Calculated properties

formula & space group & system & theory & volume [Å³/atom] & expt. \\
\hline
Br4 In1 K1 Tl2 & P2/m, monoclinic & (100) in-plane biaxial strain of -1.6% & DFT-r2SCAN & 36.5 & - \\
In & R-3m, rhombohedral & - & vdW-DF-C09 & 26.5 & In (I4/mmm): volume = 26.02 Å³/atom (diffraction) \\
LiHgN & R3m & - & DFT (LDA) & 13.2 & - \\
Ga2 Ge5 La4 Si1 & C2, monoclinic & - & DFT-PBEsol & 22.6 & - \\
Ga2 Sn1 Te1 & I-42d, tetragonal & - & PBEsol+D3 & 28.9 & - \\
Cl & I4/m, tetragonal & - & DFT (LDA) & 25.2 & Cl (Cmce): volume = 27.89 Å³/atom (55 K, diffraction) \\
Cs2 Na2 Te4 Ti1 & C222, orthorhombic & - & DFT-r2SCAN & 43.3 & - \\
Cu1 Ga1 Hg2 S1 Te3 & Cm, monoclinic & - & N12 & 28.5 & - \\
KAuP2 & Cm & - & DFT-PBEsol & 25.7 & - \\
Ag1 Ba1 Bi1 Sr1 & F-43m, cubic & pressurized to 6 GPa & GAM & 32.0 & - \\
HfNbSi2C4 & P3m1 & - & DFT-PBEsol & 12.5 & - \\
4H hexagonal Ag & - & (0001) in-plane biaxial strain of -1% & PET-OMAD-S (machine-learned potential) & 16.4 & unstrained Ag (P63/mmc): volume = 18.04 Å³/atom (diffraction) \\
SnSi3GeO9 & C2 & - & DFT-r2SCAN & 11.7 & - \\
S2 Se2 Ta1 W1 & P3m1, trigonal & (0001) in-plane biaxial strain of +3% & HSE06+D3(BJ) & 19.6 & - \\
Al2 As4 In3 Sb1 & R3m, rhombohedral & - & GFN1-xTB (tight binding) & 25.8 & - \\
As1 Cl5 Fr2 & I4mm, tetragonal & - & vdW-DF-cx & 34.9 & - \\
HgIn2SnI4 & C2/m & - & MACE-MPA-0 (machine-learned potential) & 40.9 & - \\
wurtzite InN & P63mc & -0.8% uniaxial strain along [11-20] & PET-MAD-S 1.6 (machine-learned potential) & 15.5 & unstrained InN (P63mc): volume = 15.39 Å³/atom (diffraction) \\
Cr1 Ti2 & Cmcm, orthorhombic & pressurized to 4 GPa & DFT-r2SCAN & 14.7 & - \\
N5 Nb4 & I4/m, tetragonal & (001) in-plane biaxial strain of +0.8% & DFT-r2SCAN & 11.4 & unstrained N5 Nb4 (I4/m): volume = 11.28 Å³/atom (diffraction) \\
Al2 Ga1 N1 P2 & Imm2, orthorhombic & - & DFT-PBEsol & 16.7 & - \\
Ga1 Na1 O2 & I-42d, tetragonal & (100) in-plane biaxial strain of -2% & DFT-PBEsol & 12.6 & unstrained Ga1 Na1 O2 (Pna21): volume = 13.12 Å³/atom (diffraction) \\
AuInAg & R-3m & - & DFT-PBEsol & 21.4 & - \\
In2PAs & R3m & +3% biaxial strain in the (0001) plane & DFT-PBEsol & 27.9 & - \\